DFT results

Crystal  Space group  System  expt.  Functional  Remark  Result
Pb2Si3C3Sn2  R3m, #160  -  -  rev-vdW-DF2  -  average volume per atom 19.1 Å^3/atom
cesium platinum carbide Cs2PtC2  P-3m1, #164  -0.75% (10-10) biaxial strain  -  DFT (r2SCAN)  -  calculated E_gap 1.25 eV
lead calcium fluoride PbCaF4  R-3m, #166  -  -  DFT (PBE)  -  average volume per atom 16.0 Å^3/atom
HfSeTe  -  two-dimensional structure, lattice fixed to that of VSeTe  -  PW91  -  average DOS within approximately ±0.2 eV of the Fermi level 0.848 states/eV per atom
lanthanum cobalt nickel boride LaCo6Ni6B6  R-3m, #166  -  -  DFT (PBE)  -  total magnetic moment per atom 0.06 μB/atom
2H-carborundum  -  starting from the wurtzite structure  SiC (3C (zinc blende), F-43m): highest zone-centre phonon = 797.5 cm⁻¹ (292 K, FTIR reflectance)  DFT (PBEsol)  without LO-TO splitting  maximum zone-center phonon frequency (no LO-TO splitting) 826 cm⁻¹
TaV2MoCN3  P3m1, #156  -1.2% (0001) biaxial strain  -  DFT (r2SCAN)  -  average volume per atom 9.4 Å^3/atom
cubic trisodium bismuthide  -  -  Na3Bi (P63/mmc): formation enthalpy = -191 kJ/mol  PET-OMat-S (machine-learned potential)  -  ΔEf -0.35 eV atom⁻¹
Cu2SnP2Cl2  Fmm2, #42  -1.2% strain applied along the [001] axis  -  PBE+D3(BJ)  -  first-shell P bond distance (max.) 2.246 Å; average strain perpendicular to the loading direction 0.264 %
wurtzite gallium monoarsenide  -  +3.6% axial strain along [0001] at fixed cross-section  -  MS2  -  energy relative to the unstrained structure 13.97 meV atom⁻¹; stress along the uniaxial loading direction (positive for tension) 5.247 GPa
BiRuO3  R3c  -  -  RPBE  -  calculated E_gap 0.00 eV
Al6N5P  P-6m2  -  -  PBE+D3(BJ)  -  ΔEf -0.28 eV atom⁻¹
Ti-Ta-W-Co compound TiTaWCo9  P3m1, #156  +2.4% axial strain along [0001] at fixed cross-section  -  DFT (r2SCAN)  -  average DOS within approximately ±0.4 eV of the Fermi level 0.864 states/eV per atom; stress along the uniaxial loading direction (positive for tension) 11.64 GPa
potassium thallium bromide KTlBr2  P-3m1, #164  -  -  SevenNet-l3i5 (machine-learned potential)  -  average volume per atom 38.7 Å^3/atom
lead iron tin oxide PbFe2SnO6  Fm-3m, #225  -  -  DFT (PBEsol)  -  total magnetic moment per atom 0.65 μB/atom
scandium thallium nitride Sc3TlN  Pm-3m, #221  -  -  DFT (PBEsol)  -  total density of states (TDOS) at EF 0.452 states/eV per atom; G_VRH 87.79 GPa; E_Hill 210.4 GPa; C11 236.8 GPa; C12 56.12 GPa; C44 86.13 GPa
CsCl-type TaW  -  -  -  AM05  -  average DOS within approximately ±0.2 eV of the Fermi level 0.690 states/eV per atom; mean carrier speed at the Fermi energy 7.079 10⁵ m/s
mercury zinc antimonide HgZnSb  P4/nmm, #129  -  -  DFT (r2SCAN)  doubtful  average DOS within approximately ±0.2 eV of the Fermi level 0.267 states/eV per atom
BiSb3Se4Te2  Pm  -1.5% biaxial strain in the (001) plane  -  PBE+D3(BJ)  -  average volume per atom 28.0 Å^3/atom
strontium monoxide  Fm-3m, #225  lattice fixed to that of BaO  unstrained SrO (phase not stated): band gap = 5.7 eV (indirect, approximate)  hybrid DFT (HSE06)  -  calculated E_gap 3.93 eV
strontium cobalt arsenide SrCo2As2  I4/mmm, #139  -  -  AM05  -  calculated E_gap 0.00 eV
TaMo3S8  Imm2  +1.5% biaxial strain in the (010) plane  -  rev-vdW-DF2  -  average DOS within approximately ±0.4 eV of the Fermi level 0.276 states/eV per atom; energy relative to the unstrained structure 6.114 meV atom⁻¹; half-trace of the in-plane stress tensor (compression negative) 3.754 GPa
Ti-Ga-Pb compound Ti6GaPb  P-6m2, #187  +1% strain applied along the [11-20] axis  -  DFT (r2SCAN)  doubtful  average DOS within approximately ±0.2 eV of the Fermi level 0.731 states/eV per atom
silver fluoroborate  Cmcm, #63  -  -  DFT (r2SCAN)  -  mean clamped-ion dielectric constant 2.095; static refractive index n(0) averaged over directions 1.448